DFT results

r2SCAN run on BaTi(PO4)2 in C2/c finished: theoretical Eg (direct) = 3.19 eV
r2SCAN run on BaCuGe in P-6m2 finished: B0 = 51 GPa
AMSET without the carriers' screening of phonons (r²SCAN's bands fitted to HSE06's, with spin-orbit coupling) run on chalcopyrite-type GeP2Zn finished: μh (p = 10¹⁹ cm⁻³, 600 K, AMSET) = 70 cm²/Vs
r2SCAN run on (213)-oriented B2Mo5Si surface in I4/mcm, tetragonal finished: surface energy σ = 2.84 J/m²
r²SCAN+rVV10 run on RbClO4 in Pnma finished: net magnetization = 0.00 μB per atom
phonons alone in r²SCAN, at 300 K run on GeZr2 in I4/mcm, tetragonal finished: electron mean free path λ (300 K) = 8.9 nm, intrinsic (phonon-limited) resistivity ρe-ph at T = 300 K (r²SCAN plus SOC correction, if any) = 21.37 μΩ·cm
HSE06, on the structure from r²SCAN+rVV10, of the electrons alone, at long wavelengths run on orthorhombic Ba2In2O5 finished: birefringence Δn calculated with HSE06 = 0.074, refractive index from the HSE06 hybrid functional = 1.967
r2SCAN run on Ta2Te2Se in P21/m finished: net magnetization = 0.00 μB per atom
r²SCAN+rVV10 run on La2CoGaO6 in C2/m finished: net magnetization = 0.00 μB per atom
r²SCAN+rVV10 run on 1T-TiSe2 in P-3m1 finished: G-modulus = 25 GPa, Young modulus = 61 GPa
r²SCAN+rVV10 run on YPtBi in F-43m, (100) surface finished: surface energy σ = 1.34 J/m²
r²SCAN+rVV10 run on (102)-oriented SbTeY surface in Pnma, orthorhombic (remark: may be polar) finished: surface energy σ = 0.75 J/m²
HSE06 run on rhombohedral LaAlO3 in R-3c finished: lattice thermal conductivity κa at 300 K (Boltzmann transport, HSE06 hybrid functional) = 8.38 W/(m K), κph,b (300 K, HSE06 BTE) = 8.38 W/(m K), lattice thermal conductivity along the c axis at 300 K (BTE, HSE06) = 10.80 W/(m K), HSE06 BTE mean free path Λ50 at 50% thermal conductivity accumulation at 300 K = 3.9 nm, direction-averaged LTC in the isotopically pure limit at 300 K (phonon BTE at the HSE06 level) = 9.19 W/(m K), proportion of heat-carrying phonon scattering due to 4-phonon interactions at 300 K (Peierls-Boltzmann equation, HSE06 hybrid functional) = 9.9 % [measured: thermal conductivity 0.32 W/(cm K), or 32 W/(m K) (single crystal, substrate at superconducting YBCO bolometer operating temperature), thermal conductivity 9 W/(m K) (295 K)]
r²SCANh run on Sr3Ge2O7 in I4/mmm finished: mean atomic volume = 12.0 Å³/atom
r2SCAN run on BLaN2 in P-1, triclinic finished: highest zone-centre vibrational wavenumber excluding the longitudinal-optical (LO) shift = 1215 cm⁻¹, phonon frequency ω of the strongest Raman-active mode with 700 < ω < 1400 cm⁻¹ = 752 cm⁻¹, Raman scattering efficiency of the strongest peak in the 700–1400 cm⁻¹ range = 54.5 10⁻⁹ per cm and steradian, integrated intensity of the strongest Raman peak between 700 and 1400 cm⁻¹ relative to the whole spectrum = 5 %, total Raman efficiency S_tot in the 700–1400 cm⁻¹ window without LO lines = 185.9 10⁻⁹ per cm and steradian
r²SCAN+rVV10 run on GaS in R-3m, rhombohedral finished: r2SCAN Boltzmann-transport lattice thermal conductivity κl along the best-conducting direction at 300 K = 33.02 W/(m K)
r2SCAN run on O6Sr2TaTm in Imm2, orthorhombic finished: density = 7.25 g/cm3, decomposition energy (negative if stable) = 51 meV per atom
Boltzmann equation in r²SCAN run on B2Fe in Pnma, orthorhombic finished: wave-like tunneling fraction of the lattice thermal conductivity at 300 K from the Boltzmann transport equation with r2SCAN = 0.40 %, anisotropy factor κ_lat(max)/κ_lat(min) at T = 300 K from the BTE with the r2SCAN meta-GGA = 1.13, minimum principal component of κph(300 K) from the BTE at the r²SCAN level = 50.58 W/(m K), mean phonon Γ/ω at 300 K (r2SCAN BTE) = 0.41 %, avg. lattice thermal conductivity (LTC) at 300 K with the r2SCAN meta-GGA = 53.07 W/(m K)
Boltzmann equation in r²SCAN run on AgNb3O8 in Ibam, orthorhombic finished: wave-like tunneling fraction of the lattice thermal conductivity at 300 K from the Boltzmann transport equation with r2SCAN = 41.30 %, ratio of the largest to the smallest principal lattice thermal conductivity at 300 K calculated with r2SCAN = 1.25, minimum over directions of the r2SCAN lattice thermal conductivity (LTC) at 300 K = 1.90 W/(m K), r2SCAN average phonon linewidth-to-frequency ratio at 300 K = 5.2 %, lattice thermal conductivity (κxx + κyy + κzz)/3 at 300 K (r2SCAN, BTE) = 2.13 W/(m K)
r²SCAN+rVV10 run on ordered BeTe0.5Se0.5 in P-4m2, tetragonal finished: G-modulus = 49 GPa, Young modulus = 119 GPa
Boltzmann equation in the hybrid HSE06 run on NiO6TeTi in P-31c, trigonal finished: κC/(κP + κC) at 300 K (phonon BTE, HSE06) = 5.98 %, mean relative phonon linewidth at 300 K (BTE, HSE06) = 2.11 %
r2SCAN run on NaCl-type STb finished: G-modulus = 49 GPa, Young modulus = 126 GPa
r²SCAN, from the Fermi surface run on Ge2Nb in P6222, hexagonal finished: direction-averaged plasma frequency = 3.44 eV
r2SCAN run on Fe3Sc2Si in P63/mmc, hexagonal finished: formation energy = -0.43 eV atom⁻¹
r2SCAN run on (110)-oriented CrN4Zn3 surface in Pmn21, orthorhombic, NM calculation finished: surface energy σ = 1.09 J/m²
a fit to the RPA's screening (on r²SCAN's bands) run on CsCuZrS3 in Cmcm finished: range-separation parameter of the model dielectric function = 1.26 Å⁻¹
r²SCANh, of the electrons alone, at long wavelengths run on Mg2O4Zr in P4122, tetragonal finished: optical anisotropy Δn = 0.003, refractive index = 1.817
the Boltzmann equation for a metal (on r²SCAN's electron-phonon coupling, with PBEsol's spin-orbit correction) run on Hf2SbZr in P42/mmc, tetragonal, spin-orbit: if heavy finished: resistivity due to electron-phonon scattering at 300 K = 91.26 μΩ·cm, phonon-limited resistivity at 300 K along the most conductive direction (r2SCAN, with any spin-orbit correction) = 82.26 μΩ·cm, maximum-to-minimum directional resistivity ratio from r2SCAN with any spin-orbit coupling correction = 1.17, conduction-electron mean free path at 300 K calculated with r2SCAN plus any correction for spin-orbit interaction = 1.2 nm, electron transport relaxation time τtr at 300 K (Drude model, r2SCAN, incl. any SOC correction) = 3.1 fs, electrical resistivity of a square nanowire 8 nm wide at 300 K (r2SCAN, with any SOC correction) = 89.8 μΩ·cm
r²SCAN with the gap of HSE06, with independent particles run on Ba2O6SrTe in R-3, rhombohedral finished: extinction coefficient κ of the film at a wavelength of 193 nm = 0.16, thin-film refractive index (n) at λ = 193 nm = 2.40
r²SCAN, at 300 K with vibrations run on VFeSi2 in P21 finished: equilibrium volume at 300 K (r2SCAN + phonons) = 12.40 Å³/atom
r2SCAN run on MgO8Ti4 in F-43m, cubic finished: plasma frequency anisotropy ωp,mid/ωp,max along the principal axes = 1, α_sol (flat surface) = 76 %, light transmittance τv of a layer of thickness 10 nm under daylight illumination = 97 %, plasmonic figure of merit −ε′/ε″ at 633 nm = 0.00, optical reflectivity at a wavelength of 633 nm = 3 %, average interband ε2 from 800 to 2500 nm = 10.4
r²SCAN+rVV10 run on AlHNaP in P63mc, hexagonal finished: B0 = 45 GPa